Computed values

compound  space group  case  functional  remark  result  experiment
In₂SeS  P-6m2, #187  tellurium dopant on a selenium site, 1 in every 8 substituted  HSE06@PBE  -  calculated widest gap near the Fermi level 1.175 eV; calculated gap between filled and empty levels 1.175 eV  -
AgNO3  R3c  neutral N vacancy, 40-atom cell  HSE06@PBE  -  calculated widest gap near the Fermi level 2.159 eV; calculated gap between filled and empty levels 2.159 eV; largest spin moment on one atom 0.229 μB  -
chalcopyrite MgSiAs2  I-42d  -  LAK  -  calculated widest gap near the Fermi level 1.806 eV; calculated gap between filled and empty levels 1.806 eV  band gap 1.83 eV
4H-silicon carbide  -  -  DFT (LDA)  -  calculated widest gap near the Fermi level 2.182 eV; calculated gap between filled and empty levels 2.182 eV  band gap 3.23 eV (4H, indirect)
indium monotelluride  P6₃/mmc, #194  arsenic dopant on a tellurium site, 1 in every 16 substituted  HSEsol  doubtful  calculated widest gap near the Fermi level 0.601 eV; net spin moment of the cell 0.500 μB; largest spin moment on one atom 0.098 μB  InTe (P63/mmc): band gap 2.1 eV (film, 1 layer, scanning tunnelling spectroscopy)
Ge3Si3N8  Imm2  -  AM05  -  calculated widest gap near the Fermi level 2.056 eV; calculated gap between filled and empty levels 2.056 eV  -
Sc₂GaN₃  P-3m1, #164  biaxially strained by -0.5% in the (0001) plane ({111} in cubic notation)  DFT-PBEsol  -  calculated widest gap near the Fermi level 0.692 eV; calculated gap between filled and empty levels 0.692 eV  -
Ca₂Be₄As₃P  P1, #1  tellurium dopant on an arsenic site (site 2 of 3), 1 in every 15 substituted  DFT-PBE  -  calculated widest gap near the Fermi level 0.643 eV; calculated gap between filled and empty levels 0.000 eV  -
M-yttrium tantalate  -  magnesium dopant on an yttrium site, 1 in every 4 substituted  DFT-HSE06  -  calculated widest gap near the Fermi level 5.033 eV; calculated gap between filled and empty levels 0.245 eV; net spin moment of the cell 1 μB; largest spin moment on one atom 0.280 μB  undoped YTaO4 (C2/c): optical gap 5.0 eV (single crystal, absorption edge from Tauc plots of polarized transmittance)
zinc telluride  R3m, #160  +2% biaxial strain in the (111) plane  PBE0  -  calculated widest gap near the Fermi level 2.354 eV; calculated gap between filled and empty levels 2.354 eV  unstrained ZnTe (cubic, F-43m): band gap 2.26 eV (300 K)
BiSbSe2Te  -  sheet  HSE03  -  calculated widest gap near the Fermi level 1.199 eV; calculated gap between filled and empty levels 1.199 eV  -
SnSiO₄  Cmmm, #65  phosphorus dopant on an oxygen site (3-fold site), 1 in every 16 substituted  DFT-PBE  -  calculated widest gap near the Fermi level 0.645 eV; calculated gap between filled and empty levels 0.645 eV  -
GeSi7  P-4m2  neutral O interstitial, under -3% of biaxial strain in the (001) plane, 32-atom cell  PBE0@PBE  -  calculated widest gap near the Fermi level 1.546 eV; calculated gap between filled and empty levels 1.546 eV  -
Ga₆PAs₅  P3m1, #156  neutral phosphorus-on-arsenic antisite (site 1 of 5), 36 atoms per supercell  PBEsol+D3(BJ)  -  calculated widest gap near the Fermi level 0.676 eV; calculated gap between filled and empty levels 0.676 eV  -
SiGe  R3m, #160  -  DFT-r2SCAN  -  calculated widest gap near the Fermi level 0.682 eV; calculated gap between filled and empty levels 0.682 eV  Si0.5Ge0.5 (alloy, amorphous): optical gap 1.45 eV (film, hydrogenated a-Si,Ge:H, about 50 at.% Ge, glow discharge, Tauc plot)
KCrP₂S₇  C2, #5  neutral sulfur self-interstitial, 33 atoms per supercell  HSE03  doubtful: the step to a band edge, which was taken from another method's bands, may not hold here  calculated widest gap near the Fermi level 2.181 eV; calculated gap between filled and empty levels 2.181 eV  -
orthorhombic indium monosulfide  -  neutral sulfur self-interstitial, 32 atoms per supercell  optB86b-vdW  doubtful: the k-points may have missed a band edge, or a crossing of bands  calculated widest gap near the Fermi level 1.168 eV; calculated gap between filled and empty levels 1.168 eV  undoped InS (β, orthorhombic, Pnnm): band gap 2.07 eV (indirect)
SnSi₂Ge₃  Cm, #8  vanadium dopant on a tin site, 1 in every 5 substituted  optB88-vdW  -  calculated widest gap near the Fermi level 0.200 eV; calculated gap between filled and empty levels 0.200 eV  -
half-Heusler ScNiSb  -  -  DFT-HSE06  -  calculated widest gap near the Fermi level 0.465 eV; calculated gap between filled and empty levels 0.465 eV  band gap 0.38 eV (Arrhenius fit of resistivity)
Sc₅Al₂N₇  C2/m, #12  -  vdW-DF-cx  -  calculated widest gap near the Fermi level 0.305 eV; calculated gap between filled and empty levels 0.305 eV  -
Tl3NbS2Se2  Fmm2  under -2.4% of biaxial strain in the (001) plane (on the ordered crystal's own axes)  DFT-r2SCAN  -  calculated widest gap near the Fermi level 1.592 eV; calculated gap between filled and empty levels 1.592 eV  -
K₂Pt₄Se₃S₃  Cm, #8  neutral missing platinum atom (site 3 of 3), 24 atoms per supercell  B3LYP  doubtful  calculated widest gap near the Fermi level 0.784 eV  -
yttrium oxyiodide  -  chlorine dopant on an oxygen site in a sheet, 1 in every 8 substituted  DFT-PBEsol  -  calculated widest gap near the Fermi level 3.377 eV; calculated gap between filled and empty levels 0.000 eV  -
MoPO5  P4/n  neutral Mo vacancy, 28-atom cell  DFT-HSE06  doubtful  calculated widest gap near the Fermi level 1.994 eV  -